Calculated properties

## hunchunite (PbAu₂), (110) in-plane biaxial strain of +1.2%
SCAN results
calculated band gap: 0.00 eV
measured: unstrained PbAu2 (Fd-3m): band gap 0 eV (a metal, no gap)

## Hg2H (P-3m1), on the lattice of Ag2H
DFT-LDA results
density of states within about 0.2 eV of the Fermi level: 0.278 states/eV per atom
mean Fermi velocity: 12.03 10⁵ m/s

## monoclinic Cr₄Bi₂O₁₁ (C2/m)
PBE+U results
formation energy: -1.87 eV per atom

## epsilon-W₂C, (101̄0) in-plane biaxial strain of +2.4%
DFT-LDA results
density of states within about 0.2 eV of the Fermi level: 0.617 states/eV per atom

## orthorhombic Ta₃ZrSi₄ (Pmm2), under 4 GPa
DFT-LDA results
lattice constant a: 3.387 Å
lattice constant b: 7.769 Å
lattice constant c: 4.724 Å
density: 9.973 g/cm³
mean distance to the nearest neighbour: 2.607 Å
shortest distance from Si to its first shell of neighbours: 2.589 Å

## orthorhombic PbCsBr₃ (Pnma)
PBE0@PBE results
calculated smallest direct gap: 4.504 eV

## tetragonal NaInO (P4/mmm), (110) biaxial strain, ε∥ = +2.25%, ε⊥ = 0
WC results
density of states within about 0.2 eV of the Fermi level: 0.222 states/eV per atom

## monoclinic CuMgO₂ (Cm)
MACE-MPA-0 (machine-learned potential) results
bulk modulus: 121 GPa

## tetragonal perovskite TiPbO₃, (001) biaxial strain, ε∥ = +1%, ε⊥ = 0
SCAN results
mean in-plane stress, positive in tension: 3.237 GPa

## monoclinic Ni₄SiTi₃ (Pm)
PET-OMat-S (machine-learned potential) results
volume: 13.0 Å³ per atom

## rhombohedral ZnMgO₂ (R3̄m), shear strain of +3.6% between the [112̄0] and [11̄00] directions
GGA-PBE results
electron effective mass: 0.27 electron masses

## rhombohedral CdSnPBi (R3m)
GGA-PBEsol results
remark: without LO-TO splitting
highest zone-center phonon: 298 cm⁻¹

## rhombohedral BiGaZn₆ (R3̄m)
GGA-PBE results
density of states within about 0.2 eV of the Fermi level: 0.349 states/eV per atom

## hexagonal ZnTe (P6₃mc)
GGA-PBEsol results
volume: 27.8 Å³ per atom
measured: ZnTe (F-43m): volume 28.08 Å³/atom (diffraction)

## tetragonal Pb₄MgSSe₄ (I4mm), (110) in-plane biaxial strain of +2.4%
GGA-PBE results
strain normal to the (110) plane: -0.418 %

## hexagonal Li₂CO₃ (P6₃/m)
HSE06@PBE results
calculated band gap: 7.09 eV
measured: Li2CO3 (C2/c): optical gap 7.5 eV (roughly, between 7.1 and 7.6 eV by the onset's assumed shape, at 295 K, by reflection electron energy loss spectroscopy)